Simulation summary

According to PBEsol, Mn in Fm-3m (at 10 GPa) has a density of states within about 0.2 eV of the Fermi level of 1.398 states/eV per atom, a mean Fermi velocity of 4.235 10⁵ m/s and an enthalpy relative to the P63/mmc structure of 21.35 meV/atom.
At the PBEsol level, Pt7Co in I4/mmm (remark: not the ground state) shows a density of 20.27 g/cm³, a mean distance to the nearest neighbour of 2.742 Å, a lattice constant a of 5.487 Å, a lattice constant c of 7.753 Å and a mean distance from the Pt site to its 12 nearest neighbours of 2.743 Å.
At the HSE06 level, WSe$_2$ in Pa-3 (at 8 GPa) shows a computed band gap of 0.00 eV. In the lab, WSe2 (layer-type, P63/mmc) at ambient pressure shows a band gap of 1.2 eV.
At the r2SCAN level, Sn$_3$AlAg$_6$ in Cm (on the lattice of Ag6AlGa3) (remark: doubtful) shows a density of states within about 0.2 eV of the Fermi level of 0.284 states/eV per atom.
At the HSE12s level, paraelectric TaLiO$_3$ shows a computed band gap of 5.00 eV. In the lab, TaLiO3 (R3c) shows a band gap of 4.8 eV.
At the PBEsol level, C$_{10}$H$_8$I$_2$N$_2$Pt in C2/c (remark: doubtful) shows a mean electron mass of 2.68 m_e.
According to PBEsol, Co$_3$FeB$_4$ in Pm has a net moment of 0.11 μB/atom.
At the r2SCANh level, H$_6$VO$_3$F$_3$ in R3m (at 6 GPa) (remark: doubtful) shows a computed band gap of 2.72 eV.
At the HSE06 level, cubic pyrochlore Ta$_2$Ca$_2$O$_7$ (+0.8% uniaxial strain along [111]) shows a mean electron mass of 0.70 m_e.
According to SevenNet-l3i5 (machine-learned potential), 51R-SiC has an energy of formation of -0.27 eV/atom. Measurements on SiC (phase not stated) find a formation enthalpy of -65.3 kJ/mol (298 K, marked uncertain).
At the LDA level, Hf2N2Se in P63/mmc (+1.6% biaxial strain in the (0001) plane, other dimensions held) shows a computed band gap of 0.47 eV.
At the rev-vdW-DF2 level, SnO in I4/m (-1.2% biaxial strain in the (100) plane) shows a volume of 21.4 Å³/atom. In experiments on unstrained SnO (P4/nmm), the volume is 17.46 Å³/atom (diffraction).
According to PBEsol, Ir$_2$PuSi$_2$ in P4/nmm (+1.5% uniaxial strain along [110]) (remark: not the ground state) has a mean transverse strain of -0.489 %.
At the HSE12s level, Zn$_4$Cd$_2$SeTe$_5$ in P3m1 shows a volume of 30.0 Å³/atom.
At the PBEsol level, Co$_4$NbLu in F-43m shows an energy of formation of -0.19 eV/atom.
According to HSE06, MgSr$_2$BaTe$_4$ in Cmmm (P2/m order with 62% unlike pairs) has a computed band gap of 2.26 eV.
At the LDA level, Ta2Ag2C in R-3m shows a computed band gap of 0.00 eV.
At the r2SCAN level, GeWF$_6$ in R-3 shows a density of states within about 0.2 eV of the Fermi level of 1.760 states/eV per atom.
According to HSE06, PbOsF6 in R-3 (remark: without LO-TO splitting) has a top optical phonon of 635 cm-1.
At the r2SCAN level, MoBaF$_6$ in R-3 (+3.38% shear strain between [11-20] and [0001]) shows a computed band gap of 0.00 eV.
According to rev-vdW-DF2, W$_3$SeS in Cmcm has an energy of formation of 0.00 eV/atom.
According to r2SCAN, WAu4 in I4/m has a computed band gap of 0.00 eV.
According to vdW-DF-C09, SnIr$_6$Ge in P4/nbm has a computed band gap of 0.00 eV.
According to r2SCAN, In$_4$Al$_8$Fe$_9$ in P1 (+2.25% biaxial strain in the (100) plane) (remark: doubtful) has a volume of 15.3 Å³/atom.
At the LDA level, BiCsS$_2$ in R3m shows a volume of 28.9 Å³/atom.
At the PBE0 level, AlIn$_3$P$_2$Sb$_2$ in Amm2 (-1% uniaxial strain along [100]) shows a computed band gap of 1.34 eV.
According to PBEsol, InPSTe$_2$ in Imm2 (at 0.5 GPa) (remark: doubtful: it relaxed to a cell whose proportions differ from the given one's by over 8%) has a density of states within about 0.2 eV of the Fermi level of 0.422 states/eV per atom.
According to SevenNet-l3i5 (machine-learned potential), In$_2$Au$_3$PdCa$_2$ in P3m1 (at 1 GPa) has a volume of 22.3 Å³/atom.
According to HSE06, Mg3BN3 in P4/mmm (-2% biaxial strain in the (001) plane) has a lattice constant a of 3.015 Å, a lattice constant c of 7.919 Å, a density of 2.901 g/cm³, a mean distance to the nearest neighbour of 1.747 Å, a shortest distance from N to its first shell of neighbours of 1.336 Å and a longest distance from N to its first shell of neighbours of 2.132 Å. Experiment gives Mg3BN3 (tetragonal, high-pressure phase) a density of 2.8 g/cm³ (calculated from lattice parameters).
At the PBEsol level, RuBaF$_6$ in R-3m shows an energy of formation of -2.62 eV/atom.
According to rSCAN, ZrVSb in I4/mmm has an energy of formation of -0.54 eV/atom.
At the PBEsol level, FeCa$_2$N$_2$ in C2/m (remark: not the ground state) shows a spin polarisation near the Fermi level of 4.35 %, a shear modulus (Hill average) of 46.80 GPa, a Young's modulus (Hill average) of 119.0 GPa, a largest spin moment on one atom of 1.448 μB, a Poisson's ratio (Hill average) of 0.271 and a longitudinal speed of sound in a polycrystal of 6.352 km/s.